* TaNbFe4Pt2 (space group P4/mmm), spins ferromagnetic: r2SCAN cell volume per atom 14 A^3/atom
* 87R-SiC, uniaxial strain ∥ [1-100]: -1.5%: HSE06 cell volume per atom 10 A^3/atom [experimental value: unstrained SiC (R3m): volume = 10.36 Å³/atom (diffraction)]
* CaSn2S3 (space group P-3m1): SevenNet-0 (machine-learned potential) cell volume per atom 25 A^3/atom
* NiP (space group Cmcm): r2SCAN cell volume per atom 12 A^3/atom [experimental value: NiP (Pbca): volume = 12.72 Å³/atom (diffraction)]
* ZnO2 (space group Pa-3), +3% uniaxial strain along [110]: PBEsol cell volume per atom 10 A^3/atom
* Mg6AgGa2 (space group P-62m): LDA cell volume per atom 19 A^3/atom
* Al4Pt3IrTa4 (space group #38), P = 10 GPa: PET-MAD-S 1.6 (machine-learned potential) cell volume per atom 15 A^3/atom
* CoFeSi (space group #62): r2SCAN (remark: doubtful) cell volume per atom 11 A^3/atom
* LiCs2NF6 (space group #225), P = 9 GPa: WC cell volume per atom 13 A^3/atom
* Mg3P2 (space group #12): PBEsol cell volume per atom 20 A^3/atom [experimental value: Mg3P2 (Pn-3m): volume = 20.75 Å³/atom (diffraction)]
* CuS (space group #160): MACE-MPA-0 (machine-learned potential) cell volume per atom 18 A^3/atom [experimental value: CuS (P63/mmc): volume = 16.82 Å³/atom (55 K, diffraction)]
* Al5Ga3N7P (space group #156): PBEsol cell volume per atom 12 A^3/atom